Simulation summary

When the (100) surface of Sc5SiTe4 in I4/m (18.2 Å film) is calculated with HSE06, the electronic DOS in a window of about ±0.2 eV centered on the Fermi energy is 0.347 states/eV per atom.

When wurtz-stannite MgCu2SiS4 is calculated with DD-RSH-CAM, the calculated largest E_g near the Fermi energy is 3.804 eV and the calculated HOMO-LUMO gap is 3.804 eV. Experimentally, MgCu2SiS4 (Pmn21) has a band gap of 3.2 eV (powder, UV/Vis/NIR diffuse reflectance).

When a Cd substitutional on Nb (12-fold site) in Nb5 Te4 in I4/m, #87 (1/15 substitution) is calculated with r2SCAN, the unit-cell parameter a is 10.45 angstrom, the cell length c is 3.650 angstrom, the average nearest-neighbor distance at the 12-coordinate dopant site is 3.050 angstrom and the ΔV_atom/V_atom is -0.427 %.

We ran HISS on Al2 S2 Se1 in C2/m, #12 and found that its calculated direct gap E_g,dir is 3.600 eV and its directional harmonic mean hole mass ⟨1/m_h*⟩⁻¹ is 0.605 m₀.